{"compound": "tetragonal NiTa₅Sb₉", "space_group": "P4/n, no. 85", "method": "GGA-PBE", "largest atomic spin magnetic moment [Bohr magnetons]": 0.000}
{"compound": "trigonal TiSiC₂", "space_group": "P3m1, no. 156", "method": "GGA-PBEsol", "Voigt–Reuss–Hill shear modulus [GPa]": 80.56, "VRH-averaged elastic modulus E [GPa]": 211.9, "c11 [GPa]": 345.3, "c12 [GPa]": 112.8, "c13 [GPa]": 111.6}
{"compound": "tetragonal BaSr₂Ti₃O₉", "space_group": "P4/mmm, no. 123", "system": "+3% uniaxial strain along [110], other dimensions held", "method": "GGA-PBEsol", "theoretical band gap [eV]": 1.67}
{"compound": "hexagonal IrCuAl₆", "space_group": "P-6m2, no. 187", "system": "at 5 GPa", "method": "PET-MAD-S 1.6 (machine-learned potential)", "V/N [Å^3/atom]": 14.7}
{"compound": "wurtzite BP", "system": "+3% uniaxial strain along [11-20]", "method": "GFN1-xTB (tight binding)", "strain energy [meV/atom]": 10.83, "longitudinal stress in uniaxial tension (+) or compression (−) [GPa]": 9.458}
{"compound": "hexagonal Hf₅NiSb₃", "space_group": "P6₃/mcm, no. 193", "method": "GGA-PBE", "cell length a [angstrom]": 8.564, "lattice parameter c [angstrom]": 5.735, "experimental value": "a = 8.469, c = 5.715 Å (Hf5Sn3Cu type)"}
{"compound": "BiTaPI", "space_group": "P3m1", "method": "GGA-PBE", "DOS within ~0.4 eV of E_F [states/eV per atom]": 0.678}
{"compound": "NiCdCuAl", "space_group": "F-43m", "system": "on the lattice of NiPtCuAl", "method": "GGA-PBEsol", "magnetization M [μ_B/atom]": 0.00}
{"compound": "orthorhombic Ba₃SrTi₂O₈", "space_group": "Amm2, no. 38", "system": "on the lattice of Ba3SrZr2O8", "method": "GGA-PBEsol", "hole effective mass m_h* harmonically averaged over directions [m_0]": 2.051}
{"compound": "rock-salt SrSe", "space_group": "Fm-3m, no. 225", "method": "PET-MAD-S 1.6 (machine-learned potential)", "V/N [Å^3/atom]": 30.8, "experimental value": "volume = 30.23 Å³/atom (diffraction)"}
{"compound": "rhombohedral PdAu", "space_group": "R-3m, no. 166", "system": "+1% biaxial strain in the (0001) plane", "method": "GGA-PBEsol", "remark": "doubtful", "DOS within ~0.2 eV of E_F [states/eV per atom]": 0.668}
{"compound": "GeSi3O8", "space_group": "Fmm2", "system": "at 3 GPa", "method": "r2SCAN meta-GGA", "theoretical band gap [eV]": 5.61}
{"compound": "zinc-blende GaP", "space_group": "F-43m", "method": "GW (G0W0 from PBEsol)", "theoretical minimum direct band gap [eV]": 2.730, "experimental value": "smallest direct gap = 2.78 eV (zincblende, 300 K, at zone centre)"}
{"compound": "cubic RuCo₂", "space_group": "Fm-3m, no. 225", "method": "GGA-PBE", "electronic density of states at the Fermi level N(E_F) [states/eV per atom]": 1.157, "spin polarization near the Fermi level [%]": 56.16, "largest atomic spin magnetic moment [Bohr magnetons]": 0.941}
{"compound": "cubic SiGe₃C₄", "space_group": "P-43m, no. 215", "system": "+1% uniaxial strain along [001]", "method": "r2SCAN+D3(BJ)", "V/N [Å^3/atom]": 11.5}
{"compound": "barium monoferrite (BaFe₂S₄)", "system": "+2% uniaxial strain along [100], other dimensions held", "method": "GGA-PBE", "theoretical minimum direct band gap [eV]": 0.779}